DFT results

TiSi$_2$ (titanium disilicide) (C2/c, #15) by DFT (PBEsol) => a-axis length 3.520 angstrom, unit cell dimension b 13.36 angstrom, unit-cell parameter c 3.563 angstrom
L21 AuAgZn$_2$ by DFT (PBEsol) => a-axis length 6.241 angstrom [observed: a = 6.296 Å (diffraction)]
AcOBr (actinium oxybromide) (P4/nmm, #129) by r2SCAN meta-GGA => a-axis length 4.307 angstrom, unit-cell parameter c 7.598 angstrom, ρ 7.607 g/cm^3, mean nearest-neighbor separation 2.793 angstrom, mean interatomic distance between bromine and its 13 nearest neighbouring atoms 3.534 angstrom [observed: a = 4.29, c = 7.42 Å (PbFCl type), density 7.89 g/cm³ (tetragonal)]
VB (vanadium monoboride), (110)-oriented film, ca. 8 Å thick by DFT (PBE) => a-axis length 3.029 angstrom, unit cell dimension b 4.283 angstrom, mean nearest-neighbor separation 2.100 angstrom, thickness excluding van der Waals radii 6.220 angstrom